Formula  Space group  System  expt.  Method  Remark  net magnetization [μB per atom]
PtCo$_{2}$Ni$_{9}$  P4/mmm, tetragonal  at 4 GPa  -  r²SCAN+rVV10  -  0.90
Sr2FeNbO6  C2/m  +2.4% uniaxial strain along [010]  -  HISS  not the ground state  0.50
Mn2CuGa  P4/mmm  -  -  r2SCAN meta-GGA  -  1.86
NiCoSi  P4/nmm, tetragonal  on the lattice of RuCoSi  -  PBEsol+SOC  -  0.13
Ta2Mn3Al  P4/mmm  -2.4% biaxial strain in the (110) plane  -  rMS-RPBEl  -  0.28
FeAu  Pm-3m, cubic  -  -  r²SCAN+SOC  not the ground state  1.61
NbMoPt6  P4/mmm  -1% biaxial strain in the (001) plane  -  DFT (PBEsol)  -  0.32
Tl2NaSmCl6  Fm-3m  -  -  WC  -  0.50
cubic perovskite SrVO$_{3}$  -  +4.5% shear strain between [110] and [001]  -  DFT (PBEsol)  doubtful: the k-mesh, or the interpolation on it, may be too coarse  0.07
TaMn2B4  Immm  -  -  DFT (PBEsol)  -  0.53
VFe$_{6}$Ir  P4/mmm, tetragonal  -  -  WC  doubtful  1.61
IrCo$_{2}$PdGa$_{4}$  C2, monoclinic  -  -  HSEsol  -  0.36
InTiTe2  P4/mmm  -  -  HSE06 hybrid DFT  -  0.48
In$_{2}$VF$_{6}$  C2/m, monoclinic  spins alternating (010) planes  -  r2SCAN meta-GGA  -  0.00
Fe$_{2}$Si  P4/mmm, tetragonal  spins alternating (110) planes  -  r²SCAN-L  -  0.00
MnFe$_{3}$B$_{4}$  C2/m, monoclinic  -  -  HSE06 hybrid DFT  -  1.22
Mn$_{4}$Fe$_{3}$Pd  Fmmm, orthorhombic  -  -  DFT (PBEsol)  -  1.59
CdI2-type VTe$_{2}$  -  spins ferromagnetic  -  HSE06+D3(BJ)  -  0.49
NpSbTe  P4/nmm, tetragonal  -  -  DFT (PBEsol)  -  1.25
Mn$_{4}$NiAl$_{5}$  P4/mmm, tetragonal  -2% biaxial strain in the (100) plane  unstrained Ni0.2Mn0.8Al (alloy, Pm-3m): saturation moment per atom 0.62 μB (4 K, vibrating sample magnetometry)  r2SCAN meta-GGA  -  1.04
ErPdAs  F-43m, cubic  on the lattice of ErPdSb  -  DFT (PBEsol)  -  0.91
MnCo$_{2}$Al  Fm-3m, cubic  -  saturation moment per atom 1.002 μB (polycrystal, 4.2 K, magnetisation at 70 kOe)  r²SCAN+rVV10  -  1.04
Au$_{4}$MnTe$_{4}$  I-42m, tetragonal  -  -  DFT (PBEsol)  -  0.43
ScBi$_{3}$Fe$_{2}$O$_{9}$  C2/m, monoclinic  -  -  DFT (PBEsol)  -  0.38
VO$_{2}$(R)  -  +1.5% uniaxial strain along [110]  -  rMGGAC  -  0.33
K$_{2}$CuC$_{2}$O$_{6}$  Fdd2, orthorhombic  at 3 GPa  -  DFT (PBEsol)  -  0.09
L12 Fe$_{3}$Ga  -  -1.5% uniaxial strain along [111]  -  DFT (PBEsol)  -  1.70
BaCo2F6  P-31m  -  -  TASK  -  0.67
TiAlO3  Pnma  +3% uniaxial strain parallel to [010]  -  r2SCAN meta-GGA  -  0.20
Ba$_{2}$IrCuO$_{6}$  I4/m, tetragonal  +1% biaxial strain in the (100) plane  -  r2SCAN meta-GGA  doubtful  0.28
H$_{2}$VO$_{3}$  C2/c, monoclinic  spins ferromagnetic  -  DFT-LDA  -  0.17
Co$_{4}$LiIn$_{3}$  P4/mmm, tetragonal  -  -  r2SCAN meta-GGA  -  0.60